DFT results

Compound & Space group & Case & Method & Remark & Result & experiment \\
\hline
RuNiSi4 & P4/mmm & (101) surface, 12.8 Å film & DFT-r2SCAN & doubtful: it includes the strain energy of another functional's geometry & surface energy 1.06 J/m2 & - \\
rocksalt TlBr & - & - & DFT-PBE & - & lattice constant a 6.774 Å & TlBr (Fm-3m): a = 6.56 Å (film) \\
Al1 Ga2 P3 & P3m1 & neutral V_{P} defect (next to 3 Al and 1 Ga), 24 atoms per supercell, pure elements as reference & MACE-MPA-0 (machine-learned potential) & - & formation energy 3.11 eV & - \\
FeSi-type MnSi & - & - & DFT-PBE & - & density of states within about 0.2 eV of the Fermi level 0.618 states/eV per atom; spin polarisation near the Fermi level -51.88 %; largest spin moment on one atom 0.995 μB & ordered moment 0.4 μB (cubic B20, for Mn, 0 K) \\